La4Ni3PtBi4 (P-43m) was studied in HISS+SOC, where its atomic volume equals 26 A^3/atom.

SrMgAl4 (P6/mmm) (-1% uniaxial strain along [11-20]) was studied in r²SCAN (remark: doubtful: the k-mesh, or the interpolation on it, may be too coarse), where its atomic volume equals 22 A^3/atom.

Within SevenNet-0 (machine-learned potential), hexagonal MnCoGe (P63/mmc) (-1.5% uniaxial strain along [11-20]) is found to have an atomic volume of 12 A^3/atom.

YCu3Sb2 (P-3m1) was studied in r²SCAN, where its atomic volume equals 19 A^3/atom.

Within r²SCAN, Ga5AlP4Sb2 (Pmm2) is found to have an atomic volume of 23 A^3/atom.

NbVO5 (Pmn21) was studied in vdW-DF3-opt1, where its atomic volume equals 13 A^3/atom.

Within DFT-LDA, Ag2AuGaF6 (C2/m) is found to have an atomic volume of 13 A^3/atom.

CsCl-type NH4Cl (P-43m) was studied in PET-MAD-S 1.6 (machine-learned potential), where its atomic volume equals 10 A^3/atom.

Within WC, ordered Mg0.5Cd0.25Hg0.25Te (P3m1) (-2% biaxial strain in the (0001) plane) is found to have an atomic volume of 33 A^3/atom.

SbSAt (P21/m) was studied in HSE, where its atomic volume equals 38 A^3/atom.

MoSi2C3 (P3m1) was studied in GGA-PBEsol, where its atomic volume equals 11 A^3/atom.

TaPd2 (Immm) was studied in r2SCAN+rVV10, where its atomic volume equals 15 A^3/atom. When TaPd2 (Immm) is measured, the volume is 15.36 Å³/atom (diffraction).